{"formula": "Co₂Cu", "sg": "P4/mmm, No. 123", "xc": "MACE-MPA-0 (machine-learned potential)", "elastic stiffness c11 [GPa]": 220.2, "elastic stiffness c12 [GPa]": -6.17, "elastic stiffness c13 [GPa]": 110.7, "elastic stiffness c33 [GPa]": 175.4, "elastic stiffness c44 [GPa]": 87.71}
{"formula": "AgGaSeTe", "sg": "Cm, No. 8", "case": "uniaxially strained by -0.8% along [001]", "xc": "r²SCAN", "unit-cell edge length a [Å]": 11.82, "b [Å]": 3.958, "c-axis lattice parameter [Å]": 4.177, "mass density [g cm⁻³]": 6.831, "average nearest-neighbor distance [Å]": 2.627, "shortest bond length from Te to its first coordination sphere [Å]": 2.779}
{"formula": "delafossite CuRhO₂", "case": "uniaxially strained by +0.8% along [11̄00]", "xc": "optB88-vdW", "remark": "doubtful", "mh* (harmonic average over directions) [m_e]": 1.985}
{"formula": "BiAlTa₂Se₈", "sg": "P2, No. 3", "xc": "GGA-PBE", "calculated band-gap energy [eV]": 0.00}
{"formula": "CsAu₃O₂", "sg": "P3̄m1, No. 164", "case": "-2.25% biaxial (101̄0) strain at constant perpendicular cell length", "xc": "GGA-PBE", "average nearest-neighbor distance [Å]": 2.339, "shortest bond length from O to its first coordination sphere [Å]": 2.042, "distance from oxygen to the furthest atom in its first coordination sphere [Å]": 2.046}
{"formula": "NiMnSb", "sg": "I4̄m2, No. 119", "experiment": "NiMnSb (F-43m): ordered moment = 3.79 μB (for Mn, at 15 K, by polarised neutron scattering)", "xc": "GGA-PBE", "remark": "not the ground state", "density of states within about 0.4 eV of the Fermi energy [states/eV per atom]": 0.564, "largest atomic spin magnetic moment [μ_B]": 3.747}
{"formula": "ScAlO₃", "sg": "R3c, No. 161", "case": "+1.6% isotropic strain within the (0001) plane", "xc": "HSE", "calculated band-gap energy [eV]": 6.59}
{"formula": "TaSi₅C₆", "sg": "P3m1, No. 156", "xc": "GGA-PBEsol", "average volume per atom [Å^3/atom]": 11.0}
{"formula": "alpha-BeSO₄", "xc": "LDA", "electron band mass [m_e]": 0.62}
{"formula": "LaYLu₂O₆", "sg": "P3̄m1, No. 164", "xc": "GGA-PBE", "ΔHf [eV per atom]": -3.48}
{"formula": "ZrRh", "sg": "Pm3̄m, No. 221", "experiment": "a = 3.255 Å (CsCl-type, high-temperature form)", "xc": "GGA-PBE", "mass density [g cm⁻³]": 9.024, "average nearest-neighbor distance [Å]": 2.852, "unit-cell edge length a [Å]": 3.293, "average Zr-site bond length (8 nearest neighbors) [Å]": 2.852}
{"formula": "corundum-type Ti₂O₃", "sg": "R3̄c, No. 167", "case": "uniaxially strained by +0.5% along [0001]", "experiment": "unstrained Ti2O3 (corundum, R-3c): band gap = 0.1 eV (earlier experiment)", "xc": "GFN1-xTB (tight binding)", "calculated band-gap energy [eV]": 0.00}